Within r²SCAN, Ni2GaGeSi2 (R3m) is found to have an E_f of -0.28 eV per atom.
CaGeN2 (Pca21) was studied in HSE, where its E_f equals -0.67 eV per atom.
Within GGA-PBEsol, Hf2NbRh2B3 (Cmcm) is found to have a K_0 of 233 GPa.
Within r²SCAN, KIr2PtGa4 (P4/mmm) is found to have a crystal density of 10.04 g/cm³, an energy relative to competing phases of 168 meV/atom, a cohesive energy of 4.36 eV per atom and a density of states at the Fermi level of 0.43 per eV per atom.
Within r²SCAN, Lu2OsAl3 (P63/mmc) is found to have an atomic volume of 18.2 Å³/atom.
BaSrHf2O6 (Fm-3m) was studied in r²SCAN, where its E_f equals -3.63 eV per atom.
Within r²SCAN, the (001) face of Yb4ZrN4 (C2/m) is found to have a vacuum work function of 2.69 eV.
AuV13Mo14O77 (R3) was studied in r²SCAN+rVV10, where its atomic volume equals 13.7 Å³/atom.
Within r²SCAN+rVV10, Ti2Bi (I4/mmm) is found to have a crystal density of 8.07 g/cm³, an energy relative to competing phases of 16 meV/atom, a cohesive energy of 4.37 eV per atom and a density of states at the Fermi level of 0.88 per eV per atom.
Within r²SCAN, Co3Pt (Amm2) is found to have a K_0 of 229 GPa.
Within HSE, double perovskite Sr2CaTeO6 is found to have an E_f of -2.43 eV per atom.
Sc4Ti4WRu6Ir (Fm-3m) was studied in GGA-PBEsol, where its magnetic moment per atom equals 0.00 μ_B/atom.
A dilute Cu solute in CoFe5N6 (C2) was studied in r²SCAN, where its enthalpy of solution of Cu equals 0.82 eV, its heat of solution of copper at its solubility limit equals 0.82 eV, its relaxation volume of the Cu solute equals -1.2 Å³ and its heat of solution at saturation minus that from the element equals 0.00 eV.
Be8Ge8BiP15 (P1) was studied in r²SCANh, where its E_f equals -0.29 eV per atom.
Mo4AgB4Sb (I-42m) was studied in GGA-PBEsol, where its magnetic moment per atom equals 0.00 μ_B/atom.
The (0001) surface of Cs3C8 (R-3m) was studied in r²SCAN+rVV10, where its surface energy equals 0.12 J m-2.
N-wollastonite (YSiO2N) (C2/c) was studied in an estimate of Ce³⁺'s light (r²SCAN+U ΔSCF and a learned potential's force constants, scaled to measurement), where its estimated photon energy of 5d → 4f emission from trivalent cerium equals 3.08 eV.
K3Ba2La3Pt4Zn4C12 (P3m1) was studied in r²SCAN+rVV10, where its crystal density equals 5.78 g/cm³, its energy relative to competing phases equals 25 meV/atom, its cohesive energy equals 5.55 eV per atom and its density of states at the Fermi level equals 0.40 per eV per atom.
The (110) face of Lu5Ir4Ge10 (P4/mbm) (terminated at a different atomic plane) was studied in r²SCAN, where its surface energy equals 1.39 J m-2.
The (001) face of Cu27Pb2Sn24Bi4 (C2/m) (slab: large) was studied in r²SCAN, where its meta-GGA (r2SCAN) adsorption energy for *H equals 0.45 eV.
Within HSE, Ga3AsS3 (Cm) is found to have a computed smallest direct band-gap energy E_g,dir of 2.27 eV and a computed SOC-corrected band gap of 2.08 eV.
The (11-23) face of Zr2W3Os (R-3m) was studied in r²SCAN, where its vacuum work function equals 3.98 eV.
Within derived from HSE06, and from the study of doping limits (r²SCAN+rVV10, against HSE06's band edges), Ga7Se10 (C2) is found to have a doping-limit window width of 1.40 eV.
NaNi2AlO6 (C2/m) was studied in r²SCAN, where its E_f equals -1.73 eV per atom.
The (01-15) surface of TiW2C2 (R-3m) was studied in r²SCAN, where its surface energy equals 1.89 J m-2.
Within r²SCAN, Si9O2N6 (P21) is found to have an atomic volume of 13.8 Å³/atom.
SnGeO2F4 (P-1) was studied in r²SCAN+rVV10, where its atomic volume equals 11.7 Å³/atom.
Within r²SCAN, Mn2AuTe6 (Pnnm) (remark: the magnetic order is undecided) is found to have a magnetic moment per atom of 1.00 μ_B/atom.
La3GaN (Pm-3m) was studied in r²SCAN+rVV10, where its atomic volume equals 25.8 Å³/atom.
Ba6Mo5O20(AsO4) (P-1) was studied in r²SCAN, where its computed VBM–CBM gap equals 0.61 eV.
Hf9N8Te8 (R-3m) was studied in r²SCAN, where its K_0 equals 90 GPa.
Within r²SCAN, Lu2CoRuGa2 (Pmc21) is found to have a shear modulus μ of 41 GPa and a Young modulus of 108 GPa.